Compound  Space group  System  Method  Remark  Result  experiment
Ga2Al2P3As  Pm  +3.6% biaxial strain in the (100) plane  HSE06@PBE  -  computed band gap 1.61 eV  -
Au$_3$Cu$_5$O$_4$  C2, no. 5  -  GGA-PBEsol  -  hole mass (harmonic mean over directions) 0.296 m_e  -
CaZn$_2$P$_2$  P-3m1, no. 164  (0001) plane strained biaxially by +2%, remaining dimensions unchanged  LDA  -  mean electron mass 0.31 electron masses  -
GaAlNP  P3m1, no. 156  shear strain of +4.5% between the [11-20] and [1-100] directions  r²SCAN+D4  -  computed band gap 0.00 eV  -
Sc$_2$InAlO$_6$  R3, no. 146  -  GGA-PBEsol  doubtful: it includes the strain energy of another functional's geometry  energy of formation -2.93 eV per atom  -
La$_4$YLuO$_9$  Cm, no. 8  +1% isotropic strain within the (100) plane  GGA-PBEsol  -  longest distance from Y to its first shell of neighbours 2.244 Å; strain normal to the (100) plane -1.085 %  -
ordered Hf$_{0.5}$Ti$_{0.5}$N  P4/mmm, no. 123  at the lattice parameters of HfZrN$_2$  GGA-PBEsol  -  elastic Debye temperature 568.5 K  -
Zn5Se3Te2  Imm2  -1% uniaxial strain along [001]  r²SCAN  -  longest distance from Zn to its first shell of neighbours 2.635 Å; mean transverse strain 0.358 %  -
HgTlTe  Pnma  -  optB88-vdW  -  lowest optical phonon at the zone centre (negative if imaginary) -76.93 cm⁻¹  -
ordered Al$_{0.5}$In$_{0.5}$N  Cm, no. 8  +0.75% isotropic strain within the (001) plane  LDA  -  hole mass (harmonic mean over directions) 0.395 m_e  -
Ta$_2$CrC$_3$  C2/m, no. 12  -  GGA-PBE  -  density of states within about 0.4 eV of the Fermi level 0.289 states/eV per atom; spin polarisation near the Fermi level -6.89 %; largest spin moment on one atom 2.389 μB  -
wurtzite CdS  P63mc  -  r²SCAN  -  melting point 1531 K  melting point 1748 K (handbook value)